Calculated properties

Crystal & Space group & Case & Method & Remark & Result & experiment \\
\hline
GaAlO3 & R-3, No. 148 & R-3 atomic arrangement with 62% mixed pairs & PET-OMAD-S (machine-learned potential) & - & volume per atom 9.2 Å³/atom & - \\
BaGa2Al2 & Imm2, No. 44 & - & r2SCAN+D3(BJ) & - & density of electronic states g(E) within roughly 0.2 eV on either side of the Fermi level 0.213 states/eV per atom & - \\
ZrSSe & - & atomically thin sheet & r²SCAN & - & ionisation energy 6.24 eV & - \\
Ba2ZrTiO6 & P4/mmm, No. 123 & - & PBEsol & - & calculated band-gap energy 2.31 eV & Ba2ZrTiO6 (alloy, Pm-3m): band gap 3.3 eV (diffuse reflectance) \\
KNaCr2Se4 & C2/m, No. 12 & ferromagnetic & PBEsol & - & a 14.21 Å; lattice parameter b 3.752 Å; unit cell dimension c 6.507 Å; ρ 4.668 g/cm3; average nearest-neighbour interatomic distance 2.661 Å; angle between the a and c axes of the conventional cell 98.75 degrees & - \\
PbSnO2 & P4mm, No. 99 & +1% strain applied along the [001] axis & PBE+D3 & - & lowest zone-center optical phonon frequency (negative if imaginary) 94.38 cm⁻¹ & - \\
Cs2GeCl6 & Fm-3m & - & PBE0@PBE & - & calculated E_g (direct) 4.271 eV & - \\
Cs2TiF6 & P-3m1, No. 164 & - & LDA+U & - & calculated E_g (direct) 5.317 eV & - \\
R8 Si & R-3, No. 148 & biaxial ε_∥ = -1%, (0001) plane & spline MEAM (force field) & doubtful: this method may have relaxed the cell to another structure than the given one & lowest zone-center optical phonon frequency (negative if imaginary) 264.0 cm⁻¹ & - \\
TaSbO5 & I4mm, No. 107 & - & PBE & doubtful: it includes the strain energy of another functional's geometry & formation energy from the elements -1.73 eV atom⁻¹ & - \\
Ti2WMoAl12 & I4/mmm, No. 139 & - & PET-MAD-S 1.6 (machine-learned potential) & - & formation energy from the elements -0.36 eV atom⁻¹ & - \\
ZrSe2 & Fm-3m & - & MACE-MPA-0 (machine-learned potential) & - & lowest zone-center optical phonon frequency (negative if imaginary) 130.4 cm⁻¹ & - \\